Simulation summary

crystal & space group & functional & remark & elastic Debye temperature [K] & experimental value \\
\hline
tetragonal intermetallic IrRh$_3$Co$_4$Al$_8$ & #123 & MACE-MPA-0 (machine-learned potential) & - & 530.2 & - \\
monoclinic intermetallic Mo$_2$Co$_3$Pt$_4$ & #12 & EAM (force field) & - & 264.2 & - \\
monoclinic InSnO$_2$ (indium tin oxide) & #12 & DFT-r2SCAN & - & 351.6 & - \\
monoclinic BaSSr$_2$Te$_2$ & #15 & DFT-HSE06 & - & 221.1 & - \\
RhCo3 & Pm-3m & DFT-PBEsol & - & 487.9 & - \\
FePd8Ni2 & C2/m & PET-OMat-S (machine-learned potential) & - & 313.7 & - \\
tetragonal intermetallic ZrPd$_2$Cu & #139 & DFT-PBEsol & - & 351.4 & - \\
orthorhombic BaGa$_2$Te$_4$ (barium gallium telluride) & #66 & MACE-MPA-0 (machine-learned potential) & - & 157.8 & - \\
monoclinic RbTiSe$_2$ (rubidium titanium selenide) & #15 & DFT-PBEsol & - & 149.6 & - \\
monoclinic CdS$_3$TeZn$_3$ & #8 & DFT-PBEsol & - & 262.8 & - \\
hexagonal intermetallic Sc$_3$Pd$_2$PtSn$_3$ & #174 & PET-OMAD-S (machine-learned potential) & - & 297.1 & - \\
monoclinic intermetallic Pd$_5$Cd & #12 & DFT-r2SCAN & - & 272.7 & - \\
orthorhombic intermetallic Ag$_4$Au$_2$Cu & #71 & EAM (force field) & - & 220.3 & - \\
tetragonal intermetallic Pt$_2$Pd$_{12}$CdAg & #139 & MACE-MPA-0 (machine-learned potential) & - & 265.4 & - \\
orthorhombic Rb$_2$Se$_2$Te & #36 & DFT-PBEsol & - & 165.5 & - \\
trigonal intermetallic Ag$_4$Zn$_4$In$_3$Ga & #156 & PET-MAD-S 1.6 (machine-learned potential) & - & 135.3 & - \\
tetragonal intermetallic SrCa$_2$Al & #123 & DFT-PBEsol & - & 243.0 & - \\
orthorhombic intermetallic WRuCu$_2$Al$_6$ & #38 & DFT-PBEsol & - & 391.7 & - \\
LaCo2Zn5 & Immm & DFT-PBEsol & - & 276.7 & - \\
orthorhombic Sn$_3$Si$_2$ (tin silicide) & #44 & PET-OMAD-S (machine-learned potential) & - & 244.5 & - \\
Pd5PtAl2 & I4/mmm & EAM (force field) & - & 292.6 & - \\
rhombohedral Cd$_3$Mg$_2$SSe$_4$ & #160 & DFT-PBEsol & - & 207.2 & - \\
rhombohedral HgMg$_3$Se$_3$Te & #160 & DFT-r2SCAN & - & 202.1 & - \\
BaZrO3 & I4/mcm & DFT-HSE06 & doubtful: two programs disagree under PBEsol & 533.1 & BaZrO3 (Pm-3m): Debye temperature 544 K (from elastic constants, ultrasonic pulse echo) \\